We ran HSE06 with spin-orbit coupling on triclinic Al3SrLiN4 (No. 2) (r2SCAN-optimized structure) and found that its calculated least direct gap is 4.39 eV.
Experiment gives SrCl2 (Fm-3m) a zone-centre LO phonon of 243 cm⁻¹ (fluorite). We ran r²SCAN+rVV10 on fluorite-type SrCl2 and found that its highest phonon at Γ with LO-TO splitting is 233 cm⁻¹ and its LO phonon at Γ is 233 cm⁻¹.
When Mo3Ni2O8 (P63mc) is measured, the ordered moment is 1.1 μB (hexagonal, polar honeycomb M2Mo3O8 type, single crystal, for Ni, 2 K, single-crystal neutron diffraction). When hexagonal Mo3Ni2O8 (No. 186) is calculated with optB86b-vdW, the spin moment of Ni is 1.50 μB.
When double perovskite NbInSr2O6 (No. 14) is calculated with BLYP, the electronic permittivity is 4.71.
As measured, TaInO4 (P2/c) has a = 4.826, b = 5.775, c = 5.155 Å (wolframite, powder XRD, on the paper's own axes). We ran rVV10 on wolframite-type TaInO4 and found that its lattice constant a is 4.893 Å, its lattice constant b is 5.890 Å, its lattice constant c is 5.245 Å and its cell angle β is 91.24 degrees.
Experiment gives Rh (Fm-3m) a shear modulus of 148.9 GPa (polycrystal, 293 K), a Young's modulus of 378.93 GPa (A1), a Poisson's ratio of 0.27, a C11 of 413 GPa (fcc, 300 K) and a C12 of 194 GPa (fcc, 300 K). We ran rev-vdW-DF2 on Rh and found that its isotropic shear modulus is 160 GPa, its isotropic Young's modulus is 402 GPa, its isotropic Poisson's ratio is 0.256, its elastic constant C11 is 434 GPa, its elastic constant C12 is 194 GPa and its elastic constant C13 is 194 GPa.
When Al2Gd (Fd-3m) is measured, the C44 is 64.61 GPa (4 K, measured elastic constants). We ran GGA-PBE on MgCu2-type Al2Gd and found that its elastic constant C33 is 162 GPa, its elastic constant C44 is 58.0 GPa and its elastic constant C66 is 58.0 GPa.
We ran vdW-DF2 on Al2CuO4 spinel and found that its calculated band gap is 0.0 eV.
Experiment gives Co3Nb (phase not stated) a formation enthalpy of -14.1 kcal/mol (298 K). When hexagonal Co3Nb (No. 186) is calculated with HSE, the formation energy is 0.0 eV/atom.
We ran revPBE on sulvanite VCu3S4 and found that its formation energy is -0.6 eV/atom.
In experiments on ZnGeN2 (Pna21), the volume is 11.40 Å³/atom (diffraction). When orthorhombic ZnGeN2 (Pna21) is calculated with HSE, the volume is 11 Å³/atom.
Measurements on NbO2 (I41/a) find a longitudinal speed of sound of 7.877 km/s (tetragonal, 298 K, Hill average from single-crystal constants, ultrasonic pulse), a transverse speed of sound of 4.069 km/s (tetragonal, 298 K, Hill average from single-crystal constants, ultrasonic pulse) and a Debye temperature of 597.1 K (tetragonal, 298 K, from elastic constants, Hill average from single-crystal constants, ultrasonic pulse). We ran vdW-DF2 on α-NbO2 and found that its longitudinal speed of sound is 7.45 km/s, its transverse speed of sound is 3.85 km/s and its Debye temperature is 551 K.
In experiments on SrGa2S4 (Fddd), the band gap is 4.4 eV (orthorhombic). When SrGa2S4 (Fddd) (on the r2SCAN structure) is calculated with CAM-B3LYP, the calculated band gap is 6.8 eV.
We ran revTPSS on hexagonal GaCr2C (No. 194) and found that its volume is 11 Å³/atom.
We ran PBE0 on α-Mg3Sb2 (r2SCAN+rVV10 optimized structure) and found that its calculated least direct gap is 2.41 eV.
As measured, RhSb3 (Im-3) has a formation enthalpy of -140 kJ/mol (give or take 0.022, by direct synthesis calorimetry). When skutterudite RhSb3 is calculated with GGA-PBE, the formation energy is -0.4 eV/atom.
In the lab, ZnS (P63mc) shows a band gap of 3.91 eV (2H, 2 K, gap at Gamma). When hexagonal ZnS (r2SCAN-optimized structure) is calculated with G0W0 from r²SCAN, plus r²SCAN's shift by spin-orbit coupling, the calculated least direct gap is 3.75 eV.
We ran PET-MAD (a learned potential that was trained on r²SCAN), at its own relaxed structure and not DFT's on LuSi (Cmcm) and found that its formation energy is -0.8 eV/atom.
Measurements on HgSe (F-43m) find a shear modulus of 14.8 GPa (isotropic average of measured elastic constants), a Poisson's ratio of 0.361 (isotropic average of measured elastic constants), a C11 of 61 GPa (cubic) and a C12 of 43.1 GPa (at 300 K, by pulse-echo sound-velocity measurements). When zinc-blende HgSe is calculated with BLYP, the isotropic shear modulus is 13.1 GPa, the isotropic Young's modulus is 34.8 GPa, the isotropic Poisson's ratio is 0.329, the elastic constant C11 is 43.5 GPa, the elastic constant C12 is 29.2 GPa and the elastic constant C13 is 29.2 GPa.
Experimentally, Cu3Au (Pm-3m) has a bulk modulus of 152 GPa. When L12 Cu3Au (Pm-3m) is calculated with vdW-DF-cx, the bulk modulus is 163 GPa.
When CdTe (F-43m) is measured, the shear modulus is 14 GPa (polycrystal, 298 K), the Young's modulus is 37 GPa (zincblende), the Poisson's ratio is 0.41 (zincblende), the C11 is 53.51 GPa (zincblende, 298 K) and the C12 is 36.8 GPa (cubic, single crystal). When CdTe is calculated with r²SCAN+D4, the isotropic shear modulus is 14.0 GPa, the isotropic Young's modulus is 37.7 GPa, the isotropic Poisson's ratio is 0.349, the elastic constant C11 is 52.6 GPa, the elastic constant C12 is 36.1 GPa and the elastic constant C13 is 36.1 GPa.
Experimentally, Al3Y (P63/mmc) has a formation enthalpy of -185.6 kJ/mol (Calvet calorimetry). When D019 Al3Y (No. 194) is calculated with r²SCAN+rVV10, the formation energy is -0.5 eV/atom.
In the lab, KHF2 (I4/mcm) shows a volume of 13.68 Å³/atom (diffraction). We ran r²SCAN on α-KHF2 (I4/mcm) and found that its volume is 13 Å³/atom.
When tetragonal TbB4 (No. 127) is calculated with r²SCAN0, the formation energy is -0.7 eV/atom.